{"formula": "AsOsPPb", "sg": "P3m1", "xc": "revTPSS", "remark": "doubtful: it includes the strain energy of another functional's geometry", "energy of formation [eV per atom]": 0.35}
{"formula": "zirconium tin sulfide (ZrSnS4)", "case": "isolated sheet, at the lattice parameters of ZrSnSe4", "xc": "DFT (PBE)", "ionization potential [eV]": 6.64}
{"formula": "scandium niobium oxide (ScNbO4)", "sg": "P-4m2", "case": "at the lattice parameters of YNbO4", "xc": "GW (G0W0@PBE)", "theoretical smallest direct gap [eV]": 3.040, "expt.": "unstrained ScNbO4 (monoclinic wolframite-type, P2/c): band gap = 4.8 eV (powder, UV-vis diffuse reflectance)"}
{"formula": "magnesium zinc oxide (MgZnO2)", "sg": "R-3m", "case": "+2% (0001) biaxial strain", "xc": "revPBE+D3(BJ)", "volume [Å³ per atom]": 9.8}
{"formula": "indium selenide (InSe)", "case": "isolated sheet", "xc": "RPBE", "electron affinity [eV]": 4.54}
{"formula": "LiCoAs", "sg": "P4/nmm", "xc": "SevenNet-l3i5 (machine-learned potential)", "energy of formation [eV per atom]": -0.53}
{"formula": "platinum telluride (PtTe2)", "case": "isolated sheet", "xc": "revPBE", "lowest optical phonon at the zone centre (negative if imaginary) [cm⁻¹]": 123.4}
{"formula": "C4GeSi3", "sg": "P3m1", "case": "at 20 gigapascals", "xc": "GW (G0W0@PBE)", "theoretical smallest direct gap [eV]": 3.630}
{"formula": "zirconium niobium nitride (ZrNb3N4)", "sg": "R-3m", "case": "at 2 gigapascals", "xc": "PET-MAD-S 1.6 (machine-learned potential)", "volume [Å³ per atom]": 11.0}
{"formula": "PtS2", "sg": "P-3m1", "case": "-0.8% biaxial strain in the (0001) plane", "xc": "PBE+D3(BJ)", "lowest optical phonon at the zone centre (negative if imaginary) [cm⁻¹]": 296.7}
{"formula": "Ti", "sg": "Im-3m", "xc": "GFN1-xTB (tight binding)", "volume [Å³ per atom]": 17.7, "expt.": "volume = 17.68 Å³/atom (298 K, diffraction)"}
{"formula": "GeMgN2", "sg": "R-3m", "xc": "LAK", "energy relative to the Pna21 structure [meV/atom]": 297.0}
{"formula": "lanthanum bismuth iron oxide (LaBi2FeO6)", "sg": "R3", "xc": "DFT (PBEsol)", "volume [Å³ per atom]": 14.7}
{"formula": "indium gold sulfide (InAuS)", "sg": "Pma2", "xc": "rVV10", "volume [Å³ per atom]": 27.6}
{"formula": "10H-CSi", "sg": "P3m1", "case": "under uniaxial strain of -2% in the [0001] direction", "xc": "DFT (PBEsol)", "lattice constant a [Å]": 3.085, "lattice constant c [Å]": 24.67, "density [g/cm³]": 3.275, "mean distance to the nearest neighbour [Å]": 1.866, "shortest distance from Si to its first shell of neighbours [Å]": 1.863, "longest distance from Si to its first shell of neighbours [Å]": 1.881, "expt.": "unstrained CSi (10H, P3m1): a = 3.08, c = 25.18 Å; unstrained CSi (α, P63mc): density = 3220 kg/m³, or 3.22 g/cm³ (298 K)"}
{"formula": "Cd3MgS2Se2", "sg": "P3m1", "xc": "PBE+D3(BJ)", "mean electron mass [electron masses]": 0.12}
{"formula": "CsF", "case": "sheet, on the lattice of TlF", "xc": "vdW-DF-cx", "remark": "doubtful", "mean electron mass [electron masses]": 0.62}
{"formula": "GeSiSn2", "sg": "P-4m2", "xc": "DFT (r2SCAN)", "lowest optical phonon at the zone centre (negative if imaginary) [cm⁻¹]": 62.19}
{"formula": "fluorite-type O2Ru", "xc": "MACE-MPA-0 (machine-learned potential)", "volume [Å³ per atom]": 9.7, "expt.": "O2Ru (P42/mnm): volume = 10.45 Å³/atom (diffraction)"}
{"formula": "nickel germanide (Ni2Ge)", "sg": "P6_3/mmc", "case": "under uniaxial strain of +3% in the [0001] direction", "xc": "DFT (PBEsol)", "lattice constant a [Å]": 3.951, "lattice constant c [Å]": 5.167, "density [g/cm³]": 9.035, "mean distance to the nearest neighbour [Å]": 2.382, "shortest distance from Ni to its first shell of neighbours [Å]": 2.281, "longest distance from Ni to its first shell of neighbours [Å]": 2.621, "expt.": "unstrained Ni2Ge (NiAs type, P63/mmc): a = 3.95, c = 5.04 Å (composition may deviate from nominal)"}
{"formula": "cobalt lead hydride (CoPbH3)", "sg": "Cmcm", "case": "at 3 gigapascals", "xc": "DFT (r2SCAN)", "density of states within about 0.2 eV of the Fermi level [states/eV per atom]": 0.412}
{"formula": "ThGeO4", "sg": "I41/amd", "case": "-3% uniaxial strain along [100]", "xc": "hybrid DFT (HSE06)", "theoretical smallest direct gap [eV]": 5.887}
{"formula": "lithium barium nitride (Li4BaN2)", "sg": "I4_1/amd", "case": "+0.5% (110) biaxial strain", "xc": "PBE+D3(BJ)", "volume [Å³ per atom]": 14.7}
{"formula": "calcium scandium manganese germanide (Ca3Sc2Mn17Ge8)", "sg": "Amm2", "xc": "DFT (PBE)", "largest spin moment on one atom [μB]": 2.570}